AM05 run on rhombohedral BiScO₃ (bismuth scandium oxide) [R3c] finished: volume = 13.6 Å³ per atom [expt.: BiScO3 (C2): volume = 13.73 Å³/atom (diffraction)]
PBE+U run on tetragonal Ba₂ZrTiO₆ [P4/mmm], 2 + 2 superlattice (remark: doubtful) finished: hole mass (harmonic mean over directions) = 1.422 m_e
DFT-PBEsol run on rutile vanadium(IV) oxide [P4₂/mnm] finished: computed band gap = 0.00 eV [expt.: VO2 (monoclinic): band gap = 0.6 eV (semiconducting phase, approximate value)]
DFT (r2SCAN) run on MnS₂ (manganese disulphide), freestanding sheet (remark: not the ground state) finished: computed band gap = 0.27 eV